Task: estimate the PET-OMat-S (machine-learned potential) result for Ge (space group Cmcm).
Answer: shear modulus (Hill average) 34.20 GPa, Young's modulus (Hill average) 82.66 GPa, Poisson's ratio (Hill average) 0.209, Vickers hardness (empirical estimate) 5.164 GPa, longitudinal speed of sound in a polycrystal 4.462 km/s and transverse speed of sound in a polycrystal 2.708 km/s
When Ge (Fd-3m) is measured, the shear modulus is 56.46 GPa, the Young's modulus is 131.7 GPa (298 K), the Poisson's ratio is 0.207 (isotropic average of measured elastic constants) and the microindentation hardness is 800 kgf/mm² (single crystal). When Ge (cubic, Fd-3m) is measured, the longitudinal speed of sound is 5.295 km/s (0 K) and the transverse speed of sound is 3.2 km/s.